Calculated properties

When MoMn2Al (space group Fm-3m) is calculated with hybrid DFT (HSE06) (remark: doubtful), the calculated band gap is 0.00 eV.
We ran hybrid DFT (HSE06) on zinc metastannate (ZnSnO3) (space group C2/m, no. 12) and found that its calculated band gap is 3.26 eV. In the lab, ZnSnO3 (R-3) shows a band gap of 3.7 eV (powder, optical absorption).
We ran mBEEF on barium-I (biaxial ε∥ = +1.5%, (001) plane) and found that its calculated band gap is 0.00 eV. Experiment gives unstrained Ba (Im-3m) a band gap of 0 eV (a metal, no gap).
We ran evGW@r²SCAN on GeH3Cl (space group Cmc21) (at 6 GPa) and found that its calculated band gap is 7.64 eV.
When chromium phosphide (CrP) (space group Cmcm, no. 63) is calculated with DFT (PBEsol), the calculated band gap is 0.00 eV.
When Al2SiS (space group I-42d, no. 122) is calculated with mBEEF, the calculated band gap is 1.62 eV.
We ran LDA (VWN) on RhIn2 (space group Fm-3m) and found that its calculated band gap is 0.00 eV.
We ran HISS+SOC on IrCuAl6 (space group P4/mmm, no. 123) and found that its calculated band gap is 0.00 eV.
When GaAl2N2P (space group Cm, no. 8) (biaxial ε∥ = +1.2%, (100) plane) is calculated with B3LYP, the calculated band gap is 1.81 eV.
When Li2BaSbP (space group I4mm, no. 107) is calculated with hybrid DFT (HSE06), the calculated band gap is 0.54 eV.
When Ti3RuCN3 (space group P4mm) (on the lattice of Ti3NbCN3) is calculated with hybrid DFT (HSE06), the calculated band gap is 0.00 eV.
When cadmium silicon phosphide (CdSiP2) (space group I-42d, no. 122) (under uniaxial strain of +1.2% in the [110] direction) is calculated with DFT (LDA), the calculated band gap is 1.14 eV. As measured, unstrained CdSiP2 (I-42d) has a band gap of 2.2 eV.